crystal & symmetry & system & theory & remark & result & expt. \\
\hline
TaVC & P31m, trigonal & - & r²SCAN & - & density 10.94 g/cm³; mean distance to the nearest neighbour 2.078 Å; lattice constant a 5.216 Å; lattice constant c 4.715 Å; mean distance from the V site to its 3 nearest neighbours 2.036 Å & - \\
Na$_{3}$InP$_{2}$ & Ibam, orthorhombic & biaxial ε$_{∥}$ = -1%, (001) plane & DSH & - & calculated smallest direct gap 1.837 eV & unstrained Na3InP2 (P21/c): band gap = 1.37 eV (powder, UV-Vis reflectance) \\
Li$_{3}$Ag$_{2}$AuAt$_{6}$ & P31m, trigonal & - & r²SCAN & - & volume 37.3 Å³/atom & - \\
Mg$_{2}$La$_{2}$Sb$_{2}$N & I4/mmm, tetragonal & - & PET-OMAD-S (machine-learned potential) & - & bulk modulus 64 GPa & - \\
TaVMoRh & F$\bar{4}$3m, cubic & - & vdW-DF2 & - & density of states within about 0.2 eV of the Fermi level 1.434 states/eV per atom; mean Fermi velocity 2.198 10⁵ m/s & - \\
Ba$_{2}$CuO$_{2}$F & R$\bar{3}$m, rhombohedral & - & vdW-DF-cx & without LO-TO splitting & highest zone-center phonon 621 cm-1 & - \\
HfCo$_{2}$B$_{2}$ & I4/mmm, tetragonal & - & WC & - & density of states within about 0.2 eV of the Fermi level 0.391 states/eV per atom & - \\
RhScBr$_{6}$ & C2, monoclinic & - & rVV10 & - & bulk modulus 20 GPa & - \\